formula; space group; case; functional; remark; result; observed
In3GaAs2Sb2; #25; Sn(Sb) center, 1/8 substitution; r²SCAN; -; "lattice constant a 4.381 Å; b-axis length 8.824 Å; unit-cell parameter c 6.251 Å; average nearest-neighbor distance at the 4-coordinate dopant site 2.723 Å; atomic volume change ΔΩ/Ω_0 -0.038 %"; -
V2CS; #194; Mg(V) center, 1/16 substitution; PBEsol+DMFT; -; "largest lasting magnetic moment of any d shell in the paramagnetic regime 0.266 μB; max. d-shell μ_inst 1.806 μB"; -
columbite titania; -; Co(Ti) center, dopant: Co, 6.25%; r²SCAN; doubtful: the run may have ended in a false, metastable or unconverged electronic or spin state; "computed widest band gap in the vicinity of the Fermi level 1.099 eV; computed ε(lowest unoccupied) − ε(highest occupied) 0.762 eV"; TiO2 (Pbcn): band gap = 3.18 eV (powder, nanostructure, valence-loss EELS and UV-VIS diffuse reflectance)
Mg4RhAu2Ag; R-3m; (11-20) surface, 9.1 Å film; r²SCAN; doubtful; D(E) averaged from about 0.2 eV below to about 0.2 eV above E_F 0.435 states/eV per atom; -
Ag2Te3; #71; -; GGA-PBEsol; without LO-TO splitting; highest optical phonon frequency at Γ 157 1/cm; -
Fe3O4 (ferrosoferric oxide); #141; Sn(Fe) center (4-fold site), 1/12 substitution; r²SCAN; -; "D(E) averaged from about 0.4 eV below to about 0.4 eV above E_F 0.467 states/eV per atom; spin polarization P close to the Fermi level -99.96 %; net magnetic moment of the simulation cell (spin only) 50 μB; highest spin moment of any atom 3.898 μB"; -
(110)-oriented MgSc2Pd3 surface; #123; 9.3 Å thin film; HSE; -; D(E) averaged from about 0.2 eV below to about 0.2 eV above E_F 0.421 states/eV per atom; -
CaMg2AsSb; #156; Mg(i)[0] center, 45-site supercell, all Δμ = 0 relative to the elemental phases; r²SCAN; -; energy of formation 2.15 eV; -
(11-20)-oriented UBi2O6 surface; #164; 7.7 Å thin film; GGA-PBEsol; -; surface formation energy 0.55 J/m²; -
(010)-oriented MnBiO4 surface; #65; 13.5 Å thin film; r2SCAN+rVV10; -; "D(E) averaged from about 0.2 eV below to about 0.2 eV above E_F 0.159 states/eV per atom; spin polarization P close to the Fermi level 94.06 %; highest spin moment of any atom 3.128 μB"; -
BeCdSe2; #115; v(Cd)[0] center, 32 atoms per supercell; GGA-PBEsol; doubtful: the moment doesn't fit the electron count, so bands are partly filled on this k-mesh; "net magnetic moment of the simulation cell (spin only) 1.548 μB; highest spin moment of any atom 0.172 μB"; -
Rb2Na4AsP; #25; -; HSE12s; -; computed band gap 0.66 eV; -
Cs2HfF4Cl2; #12; v(Cl)[0] center, 36 atoms per supercell; GW (G0W0 from r2SCAN); -; "computed widest band gap in the vicinity of the Fermi level 4.537 eV; computed ε(lowest unoccupied) − ε(highest occupied) 3.355 eV"; -
Co3Ag2Cu2; I4mm; -; HSE; -; computed band gap 0.00 eV; -
Nb (niobium metal); #229; Ru(Nb) center, 1/32 substitution; WC; -; D(E) averaged from about 0.4 eV below to about 0.4 eV above E_F 1.332 states/eV per atom; -
Heusler NbRu2Al; -; vanadium-on-Nb substitution, 1/8 substitution; r²SCAN; -; D(E) averaged from about 0.4 eV below to about 0.4 eV above E_F 0.087 states/eV per atom; -